{"compound": "GeSiO4", "space_group": "I41md", "method": "HSE06@PBE", "calculated E_gap [eV]": 4.99}
{"compound": "ordered TiGa0.5Al0.5", "space_group": "Pmmm, #47", "system": "(110) surface, 9.3 Å film", "method": "DFT (PBEsol)", "calculated E_gap [eV]": 0.00}
{"compound": "AgKTe", "space_group": "P4/nmm, #129", "system": "(100) surface, 11.8 Å film", "method": "DFT (PBEsol)", "calculated E_gap [eV]": 0.81}
{"compound": "WC-type MoN", "space_group": "P-6m2", "system": "(11-20) surface, 7.1 Å film", "method": "rev-vdW-DF2", "calculated E_gap [eV]": 0.00, "expt.": "bulk MoN (phase not stated): band gap 0 eV (a metal, no gap)"}
{"compound": "Al4PN2As", "space_group": "Amm2, #38", "method": "DFT (PBEsol)", "calculated E_gap [eV]": 0.00}
{"compound": "bismuth selenide", "space_group": "Pnma, #62", "system": "(100) surface, 17.5 Å film", "method": "DFT (PBEsol)", "calculated E_gap [eV]": 0.95, "expt.": "bulk Bi2Se3 (tetradymite, R-3m): band gap 0.27 eV (298 K)"}
{"compound": "NbTaLi2O6", "space_group": "R3, #146", "method": "hybrid DFT (HSE06)", "calculated E_gap [eV]": 5.00}
{"compound": "ordered In0.5Ga0.5Sb", "space_group": "P3m1, #156", "system": "(11-20) surface, 8.9 Å film", "method": "DFT (PBE)", "calculated E_gap [eV]": 0.94, "expt.": "bulk In0.5Ga0.5Sb (alloy, F-43m): band gap 0.34 eV"}
{"compound": "Sr3LiSbO6", "space_group": "R-3c, #167", "method": "DFT (PBE)", "calculated E_gap [eV]": 3.42}
{"compound": "Ga4Al2P3Sb2As", "space_group": "Cm", "method": "HSE06@PBE", "calculated E_gap [eV]": 1.05}
{"compound": "silicon nitride", "system": "slab cut parallel to the (0001) plane, about 7 Å thick, with As for the outermost N", "method": "HSE06@PBE", "calculated E_gap [eV]": 1.95}
{"compound": "Rb2PdHgI6", "space_group": "I4/mmm", "method": "DFT (PBE)", "calculated E_gap [eV]": 0.90}
{"compound": "Ru3Rh4", "space_group": "C2/m", "system": "(100) surface, 8.9 Å film", "method": "DFT (LDA)", "calculated E_gap [eV]": 0.00}
{"compound": "ordered MoS1.5Se0.5", "space_group": "C2/m, #12", "method": "PBE0@PBE", "calculated E_gap [eV]": 1.84, "expt.": "MoS1.5Se0.5 (alloy, P63/mmc): optical gap 1.79 eV (1 layer, photoluminescence)"}
{"compound": "LiBiO3", "space_group": "R-3", "method": "HSEsol", "calculated E_gap [eV]": 2.62, "expt.": "LiBiO3 (Pccn): optical gap 1.8 eV (diffuse reflectance)"}
{"compound": "AlNi6Si", "space_group": "P4/mmm, #123", "method": "DFT (LDA)", "calculated E_gap [eV]": 0.00}